First-principles data

Calculations on Co2VSi (space group Fm-3m) with r2SCAN yield a V/N of 11.1 A^3/atom.
Calculations on Pd$_{2}$Se$_{3}$ (palladium selenide) (space group Pmmn) with optB86b-vdW yield a formation energy per atom of -0.25 eV per atom.
With r2SCAN, we obtain for Ir16SnSi15 (space group Cm) a calculated band-gap energy of 0.00 eV.
Calculations on interstitial helium ($\mathrm{He_{i}}$) in Sc$_{5}$Si$_{3}$ (scandium silicide) (space group P6$_{3}$/mcm) with r2SCAN yield a He binding energy (one added atom) of -1.45 eV, a relaxation volume of one He interstitial of 5.3 Å^3 and a difference in total cell magnetic moment (with minus without one interstitial He atom) of 0.00 μ_B.
With r2SCAN, we obtain for Mg$_{2}$AgGa$_{3}$ intermetallic (space group Pmm2) a shear modulus of elasticity of 19 GPa and a Young modulus of 52 GPa.
With r2SCAN, we obtain for RhAg$_{8}$ intermetallic (space group I4/mmm) a V/N of 16.8 A^3/atom.
Calculations on NaCdGe (sodium cadmium germanide) (space group P2$_{1}$/c) with r2SCAN yield a formation energy per atom of -0.14 eV per atom.
With r2SCAN, we obtain for LuHfN$_{2}$ (lutetium hafnium nitride) (space group R-3m) a formation energy per atom of -2.03 eV per atom.
Experimentally, Li4Mg (alloy, Im-3m) has a shear modulus of 6.6 GPa (298 K, Hill average of elastic constants measured by nanoindentation) and a Young's modulus of 17.8 GPa (298 K, Hill average of elastic constants measured by nanoindentation). With r2SCAN, we obtain for Li$_{4}$Mg intermetallic (space group R-3m) a shear modulus of elasticity of 9 GPa and a Young modulus of 23 GPa.
With r2SCAN, we obtain for a (110)-oriented surface of Sc$_{2}$ZrN$_{3}$ (scandium zirconium nitride) (space group I4/mmm) (remark: on (110), N next to Zr, H to N and Zr) an E$_{a}$(NH$_{3}$* dissociation, r2SCAN) of 0.59 eV and a r2SCAN transition-state energy for NH$_{3}$ dissociation of -0.149 eV.
Calculations on FeIrBr$_{6}$ (iron iridium bromide) (space group P-31c) with HSE06 yield a calculated smallest direct gap of 1.94 eV.
With r²SCAN+rVV10, we obtain for NaInTe$_{2}$ (sodium indium telluride) (space group I4/mcm) a formation energy per atom of -0.73 eV per atom.
Calculations on Sc3MgAl (space group Cmcm) with r2SCAN yield a net spin moment of 0.20 μB/atom.
Calculations on Be$_{15}$NiO$_{16}$ (beryllium nickel oxide) (space group P1) with r2SCAN yield a bulk elastic modulus of 218 GPa.
With r2SCAN, we obtain for a (110)-oriented surface of NiAuIn intermetallic (space group Imma) (non-spin-polarized) a specific surface energy of 1.13 J m-2.
Calculations on Bi$_{2}$GaSe$_{4}$ (bismuth gallium selenide) (space group R-3m) with r²SCAN+rVV10 yield a bulk elastic modulus of 35 GPa.
Calculations on La$_{2}$Rh$_{2}$Cd intermetallic (space group P4/mbm) with LDA yield a formation energy per atom of -0.59 eV per atom.
Calculations on SrTa$_{4}$O$_{11}$ (strontium tantalum oxide) (space group P6$_{3}$22) with r2SCAN yield a bulk elastic modulus of 188 GPa.
Calculations on the (100) surface of pyrite-type CdS2 (space group Pa-3) with r2SCAN yield a specific surface energy of 0.34 J m-2.
Calculations on Pu$_{4}$Ru$_{7}$Ge$_{6}$ (plutonium ruthenium germanide) (space group Im-3m) with r2SCAN yield a V/N of 17.1 A^3/atom.
Calculations on SrCaSiO$_{4}$ (space group Pnma) with r2SCAN yield a net spin moment of 0.00 μB/atom.
Calculations on a neutral Au vacancy in FePd2Au (space group P4/mmm) with r2SCAN yield a vacancy-induced Δμ$_{tot}$ of 0.36 μ_B.
Experiment gives CuGaSeS (I-42d) an optical gap of 1.92 eV (temperature not clearly stated, probably 77 K, absorption). With an optimally tuned hybrid with spin-orbit coupling, we obtain for CuGaSeS (space group I212121) a calculated band-gap energy of 1.87 eV.
Calculations on Sr$_{4}$Zr$_{4}$O$_{11}$ (strontium zirconium oxide) (space group Pm) with r2SCAN yield a bulk elastic modulus of 139 GPa.
With r²SCAN+rVV10, we obtain for In$_{4}$AsTe$_{3}$ (space group I4/mmm) an elongation of the Wulff shape of 1.08, a flatness of the Wulff construction of 1, a Wulff area fraction of the main facet family of 49 %, a weighted surface energy γ̄ (Wulff shape) of 0.43 J m-2, a formation energy E$_{f}$ of 5 nm NPs of -0.230 eV per atom and a Wadell sphericity of the Wulff polyhedron of 0.91.
Calculations on MgZr$_{3}$Tc$_{2}$ intermetallic (space group P4/mmm) with r2SCAN yield a net spin moment of 0.00 μB/atom.
With r2SCAN, we obtain for a (0001)-oriented surface of ordered Hg$_{0.5}$Cd$_{1.5}$Pb (space group R-3m) (different surface termination) a specific surface energy of 0.27 J m-2.
Calculations on CaRhO3 (space group Cmcm) with r2SCAN yield a bulk elastic modulus of 175 GPa.
Calculations on Ag$_{2}$ZnSiSe$_{4}$ (space group I-4) with HSE06 yield a hole Fermi surface complexity factor (HSE06) of 2.1, a smallest eigenvalue of the HSE06 hole effective mass tensor of 0.96 m0, a largest principal hole effective mass (HSE06) of 0.96 m0, a smallest HSE06 direct gap between the top two valence bands near the band edge of 0.13 eV, an assured HSE06 complexity factor for holes of 1.5 and an assured HSE06 hole DOS effective mass of 1.17 m0.
Calculations on Na2ZnRhO4 (space group P2/m) with HSE06 (remark: the magnetic order is undecided) yield a maximum on-site magnetic moment of 0.56 μ_B, a magnetic polarization J of 0.14 T and an energy by which FM order is favored over the best competing order of 0.0 meV per magnetic atom.
With r²SCAN+rVV10, we obtain for Eu$_{3}$InO (europium indium oxide) (space group Pm-3m) a ρ$_{calc}$ of 7.81 g cm⁻³, a formation energy ΔE$_{cp}$ relative to the most competing phases of -38 meV per atom, a cohesive energy E$_{c}$ of 4.10 eV per atom and a density of states at the Fermi level of 1.80 per eV per atom.
With r²SCAN+U+rVV10, we obtain for perovskite TmCrO$_{3}$ a V/N of 10.5 A^3/atom.